DFT results

crystal; symmetry; theory; bulk modulus B [GPa]; measured
AsNi2Te2; P63/mmc; r2SCAN meta-GGA; 32; -
AgCa3Si3; C2/m; r2SCAN meta-GGA; 58; -
Ba2CaH6; Pnma; r2SCAN+rVV10; 36; -
In5Rh6Ta; Cmmm; r2SCAN meta-GGA; 178; -
Bi2K3O12P3; C2/c; r2SCAN meta-GGA; 55; -
Rb12S24SnZn17; C2; r2SCAN meta-GGA; 31; -
Cl2Hg2O; P-1; r2SCAN+D4; 16; -
BaSrBiInS5; Cmc21; r2SCAN+rVV10; 48; -
Zr3O; R-3; r2SCAN meta-GGA; 140; -
Hf2InNi2Sb; I-42d; r2SCAN meta-GGA; 136; -
AlPtTa; P63/mmc; r2SCAN meta-GGA; 213; -
Nd2ScSi2; P4/mbm; r2SCAN meta-GGA; 79; -
C12Lu2Zr11; P-1; r2SCAN meta-GGA; 197; -
In3Pd4Sn; R3; GGA-PBEsol; 131; -
Ag2AlLaS4; I222; r2SCAN meta-GGA; 58; -
BaBiSbTe; R3m; r2SCAN+rVV10; 41; -
Ba3Fe2O6; I4/mmm; r2SCAN+U; 105; -
Nb6O21Sr7; R-3; r2SCAN meta-GGA; 144; -
AlI6Y; P-1; r2SCAN+rVV10; 11; -
tetragonal BiClO; P4/nmm; r2SCAN meta-GGA; 46; BiClO (P4/nmm): bulk modulus = 54 GPa (nanostructure, high-pressure X-ray diffraction)
BaO3Ti; P63/mmc; r2SCAN meta-GGA; 133; BaO3Ti (P4mm): bulk modulus = 174 GPa
Mg4Pd5Sb4; R3m; r2SCAN+rVV10; 100; -
BeNb8NiSi2; P422; r2SCAN meta-GGA; 196; -
N5Ti4; I4/m; r2SCAN meta-GGA; 238; -
InZr2N3; P-3m1; r2SCAN meta-GGA; 129; -
As4S3Se3; Cm; r2SCAN+rVV10; 25; -
Ca3Eu2C3P2; Pnma; r2SCAN meta-GGA; 58; -
AlCu16La15O48; Cm; r2SCAN+U; 160; -
As3Hf3K2P4Pd9; Pm; r2SCAN+rVV10; 125; -
BaLu2S4; Pnma; r2SCAN meta-GGA; 68; -
AlI3; P21/c; r2SCAN+rVV10; 9; -
Ca11KSb6; P4/nmm; r2SCAN+rVV10; 34; -